Calculated properties

Task: estimate the r2SCAN+rVV10 result for Tl2CN2 in #2.
Answer: E_form 0.06 eV per atom

Q: What does DFT-r2SCAN give for HfPtZn2 in #63?
A: The E_form is -0.68 eV per atom.

Task: estimate the vdW-DF-cx result for Ca18ScGa17Se18S27 in #156.
Answer: E_form -1.36 eV per atom

Task: estimate the DFT-PBEsol result for Ca2Co3O8 in #12.
Answer: E_form -1.72 eV per atom

Task: estimate the DFT-r2SCAN result for Y16Bi15CrO48 in P1.
Answer: E_form -2.55 eV per atom

Task: estimate the DFT-HSE06 result for Be7CdSi8As4P12 in #1.
Answer: E_form -0.36 eV per atom

Task: estimate the DFT-HSE06 result for ZnNiGeO4 in #62.
Answer: E_form -1.59 eV per atom

Q: What does DFT-r2SCAN give for SmScSi in I4/mmm?
A: The E_form is -0.72 eV per atom.

Q: What does DFT-r2SCAN give for α-Na2Si2O5?
A: The E_form is -2.72 eV per atom.
In experiments on it, the formation enthalpy is -589.22 kcal/mol (α, 298 K, form stable above 951 K).

Q: What does DFT-r2SCAN give for KBeAsO4 in I-4?
A: The E_form is -2.09 eV per atom.

Q: What does DFT-r2SCAN give for RaCa7Zr12O32 in #8?
A: The E_form is -3.55 eV per atom.

Task: estimate the DFT-r2SCAN result for Ti5B6 in #65.
Answer: E_form -0.95 eV per atom

Q: What does r2SCAN+rVV10 give for CrNbSe4S in #11?
A: The E_form is -0.83 eV per atom.

Task: estimate the DFT-r2SCAN result for double perovskite LiLa2RuO6.
Answer: E_form -2.71 eV per atom

Task: estimate the HSE06+D3 result for Cu2ZnSiTe2S2 in #1.
Answer: E_form -0.43 eV per atom

Task: estimate the DFT-PBEsol result for CuTaO3 in C2/m.
Answer: E_form -2.10 eV per atom

Task: estimate the DFT-PBEsol result for cubic Laves phase YIr2.
Answer: E_form -0.79 eV per atom
When it is measured, the formation enthalpy is -178 kJ/mol (give or take 0.029, by direct-synthesis calorimetry).

Q: What does DFT-r2SCAN give for Pb16Ti15TaO48 in I4mm?
A: The E_form is -2.53 eV per atom.

Task: estimate the DFT-r2SCAN result for gamma-CuI.
Answer: E_form -0.19 eV per atom
In the lab, it shows a formation enthalpy of -68 kJ/mol (zincblende).

Q: What does DFT-r2SCAN give for Ta3Mn2 in P4/mmm?
A: The E_form is -0.08 eV per atom.

Q: What does r2SCAN+rVV10 give for CdGa2SnAs4 in #82?
A: The E_form is -0.29 eV per atom.

Task: estimate the DFT-r2SCAN result for FeSiB in #12.
Answer: E_form -0.18 eV per atom

Q: What does r2SCAN+rVV10 give for AuSi in Cmcm?
A: The E_form is 0.04 eV per atom.

Q: What does DFT-r2SCAN give for YHgIn in #189?
A: The E_form is -0.56 eV per atom.

Task: estimate the DFT-r2SCAN result for Ag2CdO4 in #88.
Answer: E_form -0.47 eV per atom

Task: estimate the DFT-r2SCAN result for SrNb2O6 in Pbam.
Answer: E_form -3.11 eV per atom

Task: estimate the DFT-r2SCAN result for Sc8Ti9RhB36 in #166.
Answer: E_form -0.96 eV per atom

Task: estimate the DFT-r2SCAN result for lenaite (AgFeS2).
Answer: E_form -0.44 eV per atom

Task: estimate the DFT-r2SCAN result for D019 WCo3 in P63/mmc.
Answer: E_form 0.09 eV per atom

Q: What does DFT-r2SCAN give for Cs8CaMg3(SeO4)8·24H2O in P-1?
A: The E_form is -1.29 eV per atom.

Q: What does r2SCAN+U give for Li2FeScO4 in Imma?
A: The E_form is -2.59 eV per atom.

Q: What does DFT-r2SCAN give for KLu2CuS4 in Cmcm?
A: The E_form is -1.87 eV per atom.